Computed values

| Formula | Space group | System | Theory | Remark | Result | expt. |
|---|---|---|---|---|---|---|
| EuO | Fm-3m | - | r²SCAN | - | cohesive energy E_coh 5.54 eV per atom | - |
| filled skutterudite CeFe4P12 | Im-3 | - | HSE06 | - | bulk elastic modulus 162 GPa | bulk modulus 162 GPa (filled skutterudite, high-pressure X-ray diffraction) |
| monoclinic KPb2Cl5 (potassium lead chloride) | P21/c | - | PBE0 | it relaxed far from the starting structure | formation enthalpy -1.5 eV per atom | - |
| tetragonal Ba4Ga4SnSe12 | P-421c | structure relaxed with r2SCAN+rVV10 | DD-RSH-CAM with spin-orbit coupling | - | theoretical smallest direct gap 2.82 eV | band gap 2.16 eV (tetragonal) |
| MgAl2O4 spinel | Fd-3m | - | BLYP | - | shear modulus (isotropic average) 99.7 GPa; Young's modulus of a randomly oriented polycrystal 251 GPa; isotropic Poisson's ratio 0.261; c11 252 GPa; c12 137 GPa; c13 137 GPa | shear modulus 106 GPa (294 K, impulse excitation of vibration), Young's modulus 250 GPa (ceramic), Poisson's ratio 0.26 (spinel, polycrystal, 293 K), C11 282.9 GPa (cubic, single crystal, 298 K), C12 153.7 GPa (spinel, single crystal) |
| rhombohedral B4C | R-3m | - | BEEF-vdW | - | a-axis length 5.647 Å; c-axis length 12.114 Å | a = 5.6, c = 12.12 Å (rhombohedral boron carbide, hexagonal axes, X-ray diffraction) |
| orthorhombic Fe3Al2Si4 | Cmcm | - | AM05 | - | formation enthalpy -0.5 eV per atom | - |
| monoclinic tungsten dioxide | P21/c | - | BLYP | - | volume 12 Å³ per atom | volume 11.09 Å³/atom (diffraction) |